1. Ta3Rh5 in #65: PET-OMat-S (machine-learned potential) cell volume per atom 15.5 Å^3/atom
2. ZrCd2 in I41/amd: GGA-PBEsol cell volume per atom 20.6 Å^3/atom
3. CsCl-type RuAl: GGA-PBEsol cell volume per atom 13.2 Å^3/atom; vs experimental value: volume 13.39 Å³/atom (diffraction)
4. HgPbTe2 in P-4m2: PBE0 cell volume per atom 41.5 Å^3/atom